## Be2ZnHgS4 in P-42m, -0.5% biaxial strain in the (001) plane
PET-OMAD-S (machine-learned potential) results
remark: without LO-TO splitting
highest optical phonon frequency at Γ: 547 1/cm

## In2Ba in Imma, orthorhombic, (001)-plane biaxial strain: +1.5%, cell clamped out of plane
r2SCAN results
remark: without LO-TO splitting
highest optical phonon frequency at Γ: 132 1/cm

## Al2InNiAu2Ti3 in Amm2, orthorhombic
PBEsol results
remark: without LO-TO splitting
highest optical phonon frequency at Γ: 311 1/cm

## VRhZn in P4/nmm, -3% biaxial strain in the (001) plane
HSE06 results
remark: without LO-TO splitting
highest optical phonon frequency at Γ: 378 1/cm

## Pt2Si in I4/mmm, +2.4% biaxial strain in the (100) plane
BLYP results
remark: without LO-TO splitting
highest optical phonon frequency at Γ: 272 1/cm

## BiPb6Ca3Sb2 in C2/m, monoclinic
PBEsol results
remark: without LO-TO splitting
highest optical phonon frequency at Γ: 163 1/cm

## PdTa in P4/nmm, tetragonal, -1.6% [100] uniaxial strain
EAM (force field) results
remark: without LO-TO splitting
highest optical phonon frequency at Γ: 165 1/cm

## Ga2AsBi in I-42d, tetragonal, in the Al2AsBi lattice
r2SCAN results
remark: without LO-TO splitting
highest optical phonon frequency at Γ: 244 1/cm

## RbCdAlBr6 in P312
r2SCAN results
remark: without LO-TO splitting
highest optical phonon frequency at Γ: 295 1/cm

## SnSrRb2S4 in I-42m, tetragonal
SevenNet-0+D3(BJ) (machine-learned potential) results
remark: without LO-TO splitting
highest optical phonon frequency at Γ: 314 1/cm

## Al2GaBP4 in P3m1, trigonal
LDA results
remark: without LO-TO splitting
highest optical phonon frequency at Γ: 702 1/cm

## Zn4SSeTe2 in Cm, monoclinic, -1.5% [010] uniaxial strain
PBEsol results
remark: without LO-TO splitting
highest optical phonon frequency at Γ: 300 1/cm

## LiNaSe in F-43m, cubic
PBEsol results
remark: without LO-TO splitting
highest optical phonon frequency at Γ: 258 1/cm

## AcZn2PN4 in I-42m, +0.75% biaxial strain in the (100) plane
r2SCAN results
remark: without LO-TO splitting
highest optical phonon frequency at Γ: 849 1/cm

## Ca2LiSbO in P4/mmm, tetragonal
PBEsol results
remark: without LO-TO splitting
highest optical phonon frequency at Γ: 317 1/cm

## Ga2AuPt3Mg4 in C2, monoclinic, biaxially strained by +3% in the (001) plane
r2SCAN results
remark: without LO-TO splitting
highest optical phonon frequency at Γ: 278 1/cm

## Ti2Cs2O5 in C2/m, monoclinic
r2SCAN+D3(BJ) results
remark: without LO-TO splitting
highest optical phonon frequency at Γ: 888 1/cm

## Co6TiZr2Sc3 in Cmmm, orthorhombic, biaxially strained by -2.4% in the (001) plane
PBEsol results
remark: without LO-TO splitting
highest optical phonon frequency at Γ: 287 1/cm

## GaZn2AgSe4 in I-42m, tetragonal, -2.4% [110] uniaxial strain
Hartree-Fock results
remark: without LO-TO splitting
highest optical phonon frequency at Γ: 256 1/cm

## Ti3Mo4 in R-3m
PBEsol results
remark: without LO-TO splitting
highest optical phonon frequency at Γ: 259 1/cm

## PbSn3Rh2 in Fmm2, orthorhombic, at a pressure of 3 GPa
PET-MAD-S 1.6 (machine-learned potential) results
remark: without LO-TO splitting
highest optical phonon frequency at Γ: 206 1/cm

## InNaRb2F6 in I4/m, tetragonal, (110)-plane biaxial strain: +3.6%, cell clamped out of plane
PBEsol results
remark: without LO-TO splitting
highest optical phonon frequency at Γ: 470 1/cm

## GeSi5 in C2/m, on the lattice of SnSi5
r2SCAN results
remark: without LO-TO splitting
highest optical phonon frequency at Γ: 464 1/cm

## AlRh2Si2 in P-3m1, trigonal
MACE-MPA-0 (machine-learned potential) results
remark: without LO-TO splitting
highest optical phonon frequency at Γ: 346 1/cm

## LaRhGe in P-6m2
HSE06 results
remark: without LO-TO splitting
highest optical phonon frequency at Γ: 217 1/cm

## SnKAs in P3m1, trigonal
PBEsol results
remark: without LO-TO splitting
highest optical phonon frequency at Γ: 212 1/cm

## B1 ZnSe
PBEsol results
remark: without LO-TO splitting
highest optical phonon frequency at Γ: 87 1/cm
expt.: ZnSe (zinc blende, F-43m): highest zone-centre phonon = 205 cm⁻¹ (powder, 300 K, Raman scattering)

## SrO3 in Aea2, orthorhombic, under +4.5% shear between [100] and [010]
r2SCAN results
remark: without LO-TO splitting
highest optical phonon frequency at Γ: 918 1/cm

## Cu2GeS2Se in Imm2, orthorhombic, (001)-plane biaxial strain: +1%, cell clamped out of plane
PBEsol results
remark: without LO-TO splitting
highest optical phonon frequency at Γ: 365 1/cm

## Al5CuRh4 in P-6m2, hexagonal
MACE-MPA-0 (machine-learned potential) results
remark: without LO-TO splitting
highest optical phonon frequency at Γ: 292 1/cm

## HfMgF6 in Fm-3m, cubic
PBEsol results
remark: without LO-TO splitting
highest optical phonon frequency at Γ: 656 1/cm

## InGaSSe in R3m, rhombohedral
SevenNet-0 (machine-learned potential) results
remark: without LO-TO splitting
highest optical phonon frequency at Γ: 255 1/cm